Computed values

orthorhombic indium monosulfide (1 GPa) was studied in GGA-PBEsol (remark: without LO-TO splitting), where its highest optical phonon frequency at Γ equals 316 cm^-1. Experiment gives InS (Pnnm) at ambient pressure a highest zone-centre phonon of 317.6 cm⁻¹ (single crystal, 300 K, Raman scattering).